Calculated properties

Within PET-OMAD-S (machine-learned potential), Zr$_4$SeS (C2/m) is found to have a cell volume per atom of 20.4 Å³ per atom.
Ho2O3 (P-3m1) was studied in MACE-MPA-0+D3(BJ) (machine-learned potential) (remark: not the ground state), where its cell volume per atom equals 13.1 Å³ per atom. When Ho2O3 (Ia-3) is measured, the volume is 14.91 Å³/atom (diffraction).
Within rev-vdW-DF2, Mg$_2$Al$_2$Te$_2$Se$_3$ (C2/m) is found to have a cell volume per atom of 25.7 Å³ per atom.
Within r²SCAN, Sc2CoAs (Amm2) is found to have a cell volume per atom of 17.3 Å³ per atom.
Within r2SCAN+SOC, BaAu$_2$GaGe (barium gold gallium germanide) (P4/nmm) is found to have a cell volume per atom of 22.5 Å³ per atom.
Au2Ag4In3Sn (Amm2) was studied in PET-OMat-S (machine-learned potential), where its cell volume per atom equals 21.0 Å³ per atom.
Within HSE06, ScAsSe (Pnma) is found to have a cell volume per atom of 19.6 Å³ per atom.
Within PBEsol, the Eu-Ca-Sn compound EuCa$_2$Sn$_4$ (Immm) is found to have a cell volume per atom of 29.6 Å³ per atom.
CuSO$_4$ (P2$_1$/m) was studied in PET-OMat-S+D3(BJ) (machine-learned potential) (remark: not the ground state), where its cell volume per atom equals 12.9 Å³ per atom. As measured, CuSO4 (Pnma) has a volume of 11.36 Å³/atom (diffraction).
the Cr-Ni compound CrNi$_5$ (P4/mmm) was studied in MEAM (force field), where its cell volume per atom equals 11.1 Å³ per atom.
Al$_2$Ge$_2$O$_7$ (P2$_1$/c) was studied in rigid-ion Morse (force field), where its cell volume per atom equals 11.3 Å³ per atom. In experiments on Al2Ge2O7 (C2/c), the volume is 11.39 Å³/atom (diffraction).
Sr$_4$ZnHg$_3$O$_8$ (strontium zinc mercury oxide) (R-3m) was studied in r²SCAN, where its cell volume per atom equals 20.1 Å³ per atom.
Fe2CoNiPt2 (Amm2) was studied in EAM (force field), where its cell volume per atom equals 11.8 Å³ per atom.
Within PET-OMat-S (machine-learned potential), Rb$_2$UO$_4$ (rubidium uranium oxide) (I4/mmm) is found to have a cell volume per atom of 19.5 Å³ per atom.
Within PBEsol, Cd$_3$O$_2$Cl$_2$ (P2$_1$/c) is found to have a cell volume per atom of 18.3 Å³ per atom.
the La-Rh-In compound LaRhIn$_2$ (Cmcm) was studied in r²SCAN, where its cell volume per atom equals 23.2 Å³ per atom. When it is measured, the volume is 22.85 Å³/atom (diffraction).